We ran DFT (PBEsol) on F2Rb (I4/mmm) and found that its volume is 18.5 Å³ per atom.
When the (100) surface plane of ClMnO3Sr2 (P4/nmm) (film 3.9 angstroms in thickness) is calculated with r2SCAN+rVV10, the electron affinity is 3.98 eV.
When the (010) surface plane of Cs2F4O2Os (C2/m) (film 12.6 angstroms in thickness) is calculated with HSEsol+SOC, the computed smallest direct gap is 2.702 eV.
When a neutral O vacancy (site 2 of 2) in Cs4O5At (I4) (30-atom cell, from the pure elements) is calculated with r2SCAN meta-GGA, the formation energy is 0.51 eV.
We ran DFT (PBEsol) on NaLiO2 (Cmcm) and found that its volume is 11.1 Å³ per atom.
When the (10-10) surface of Ti5Ni7 (P-3m1) (8.2 Å film) is calculated with HISS (remark: doubtful: it includes the strain energy of another functional's geometry), the surface energy is 2.16 J/m².
We ran HSE06 hybrid DFT on the (100) surface plane of CoHfSi3 (Cmmm) (film 5.7 angstroms in thickness) (remark: doubtful: it includes the strain energy of another functional's geometry) and found that its surface energy is 2.11 J/m².
We ran r2SCAN+SOC on the (101) surface plane of CuInSn (P42/mmc) (film 10.9 angstroms in thickness) (remark: doubtful: it includes the strain energy of another functional's geometry) and found that its surface energy is 0.63 J/m².
When the (11-20) surface plane of C2InSSc4 (P-6m2) (film 8.4 angstroms in thickness) is calculated with vdW-DF3-opt1 (remark: doubtful), the density of states within about 0.2 eV of the Fermi level is 0.410 states/eV per atom.
When Ga3PdSc4 (P4/mmm) is calculated with r2SCAN meta-GGA, the density of states within about 0.4 eV of the Fermi level is 0.517 states/eV per atom.
When the (0001) surface plane of GeNiO3 (R-3) (film 13.6 angstroms in thickness) is calculated with DFT (PBEsol), the computed band gap is 0.53 eV.
When Ag2As2Cs3K (Pm) is calculated with optB86b-vdW, the formation energy is -0.42 eV per atom.
When CaGeO7SiZr (P1) is calculated with DFT (PBEsol), the volume is 13.0 Å³ per atom.
When the V_Ni⁰ defect (site 1 of 2) in GaNi2Pt (I-4m2) (relative to the pure elements, supercell of 32 atoms) is calculated with MS-PBEl (remark: doubtful: it includes the strain energy of another functional's geometry), the formation energy is 1.04 eV.
When the (110) surface plane of MoNbTiZn (P4mm) (film 6.9 angstroms in thickness) is calculated with PBEsol+DMFT, the largest lasting moment of a d shell in the paramagnet is 0.215 μB, the largest instantaneous moment of a d shell is 1.805 μB and the mass enhancement of the quasiparticles is 1.159.
We ran MS0 on AuPt5 (P4/mmm) and found that its density of states within about 0.4 eV of the Fermi level is 1.320 states/eV per atom.
When vacancy-ordered double perovskite Rb2TiCl6 (Fm-3m) is calculated with r2SCAN meta-GGA, the shear modulus (Hill average) is 8.43 GPa, the Young's modulus (Hill average) is 21.42 GPa, the elastic constant C11 is 23.32 GPa, the elastic constant C12 is 11.67 GPa, the elastic constant C44 is 10.81 GPa and the Poisson's ratio (Hill average) is 0.270.
When a (110)-oriented slab of AgPtScZn (around 9 Å in thickness) is calculated with HSE06 hybrid DFT, the computed band gap is 0.00 eV.
When AuBiCa (Cmc21) is calculated with r2SCAN meta-GGA, the lattice constant a is 4.806 Å, the lattice constant b is 8.324 Å and the lattice constant c is 7.854 Å.
When the (10-11) surface plane of Ag2CaLi2P2 (R-3m) (film 3.6 angstroms in thickness) is calculated with r2SCAN meta-GGA, the electron affinity is 2.92 eV.
We ran r2SCAN meta-GGA on Zr substituting for Ti in Ti2Co3Ni (R-3m) (1 in 8) and found that its spin polarisation near the Fermi level is -27.07 %, its net spin moment of the cell is 10.97 μB and its largest spin moment on one atom is 1.602 μB.
When the (010) surface of NaMn3O6 (C2/m) (4.2 Å film) is calculated with MACE-MPA-0 (machine-learned potential), the surface energy is 1.17 J/m².
We ran WC on Mg3ScPt12 (P4/mmm) and found that its density of states within about 0.4 eV of the Fermi level is 0.766 states/eV per atom.
When As4Cd4GeP4Si3 (P1) is calculated with LAK (remark: doubtful: it includes the strain energy of another functional's geometry), the energy of mixing from CdSiPAs and CdGePAs in the Cc structure is 1.003 meV/atom.
When the V_Ga⁰ defect (site 3 of 6) in As4Ga6NSb (Cm) (relative to the pure elements, supercell of 36 atoms) is calculated with HSE06 hybrid DFT (remark: doubtful: it includes the strain energy of another functional's geometry), the formation energy is 1.87 eV.
When the V_Cd⁰ defect (site 3 of 5) in Cd5Hg2S8Zn (Cm) (simulation box of 48 atoms) is calculated with mBEEF (remark: doubtful: the moment doesn't fit the electron count, so bands are partly filled on this k-mesh), the computed widest gap near the Fermi level is 1.407 eV and the computed gap between filled and empty levels is 0.000 eV.
We ran HSE06 hybrid DFT on a (100)-oriented slab of BaPt4Si4 (roughly 13 angstroms thick, using the ordered phase's crystallographic axes, outermost platinum atoms replaced by copper) and found that its work function is 4.01 eV.
When InKTe2 (I4/mcm) is measured, the volume is 33.53 Å³/atom (diffraction). We ran B3PW91 on InKTe2 (I4/mcm) and found that its volume is 36.0 Å³ per atom.
We ran r2SCAN meta-GGA on the (101) surface plane of FeIr2Ti3 (P4/mmm) (film 14.0 angstroms in thickness) and found that its density of states within about 0.2 eV of the Fermi level is 0.668 states/eV per atom.
We ran HSE06 hybrid DFT on the Nb_Au⁰ defect in AuCo4Nb (F-43m) (relative to the pure elements, supercell of 24 atoms) (remark: doubtful: it includes the strain energy of another functional's geometry) and found that its formation energy is -1.06 eV.
We ran r2SCAN meta-GGA on O8Sr2Ti3 (C2/m) and found that its lattice constant a is 11.72 Å, its lattice constant b is 6.138 Å and its lattice constant c is 5.120 Å.
When Nb substituting for Hf in HfZr3N4 (P-6m2) (1 in 4) is calculated with HSE06 hybrid DFT, the density of states within about 0.4 eV of the Fermi level is 0.212 states/eV per atom.